DFT results

LDA run on AlSb (aluminum antimonide) finished: mean atomic volume = 28.4 Å³ per atom [experimental value: volume = 28.86 Å³/atom (diffraction)]
r²SCAN run on tetragonal indium aluminum arsenide InAl3As4 in I-42m, No. 121 finished: mean atomic volume = 24.1 Å³ per atom
optB88-vdW run on tetragonal thallium cadmium zinc fluoride Tl2CdZnF6 in P4/mmm, No. 123, +1.2% equibiaxial strain in (001) finished: mean atomic volume = 16.2 Å³ per atom
r²SCAN run on tetragonal GeSi2 in I41/amd, No. 141, uniaxial [100] strain of -2% finished: mean atomic volume = 20.6 Å³ per atom
MACE-MPA-0+D3(BJ) (machine-learned potential) run on cubic sodium silver zirconium telluride NaAg3ZrTe4 in P-43m, No. 215 finished: mean atomic volume = 31.3 Å³ per atom
LDA run on tetragonal intermetallic MgLa2Hg3 in P4/mmm, No. 123 finished: mean atomic volume = 24.2 Å³ per atom
SCAN+rVV10 run on trigonal Ga2Al2P3As in P3m1, No. 156 finished: mean atomic volume = 20.8 Å³ per atom
PBEsol run on rhombohedral Zn4N2BrI in R-3m, No. 166 finished: mean atomic volume = 15.2 Å³ per atom
PBE0-1/3+SOC run on In2GaPSb2 in P3m1 finished: mean atomic volume = 29.3 Å³ per atom
MS-PBEl run on orthorhombic In4N3Sb in Pmm2, No. 25 finished: mean atomic volume = 19.4 Å³ per atom
MACE-MPA-0+D3(BJ) (machine-learned potential) run on rhombohedral rubidium potassium platinum hydride RbKPtH2 in R3m, No. 160 finished: mean atomic volume = 25.3 Å³ per atom
r²SCAN run on Al5As2Sb3 in Imm2 finished: mean atomic volume = 26.7 Å³ per atom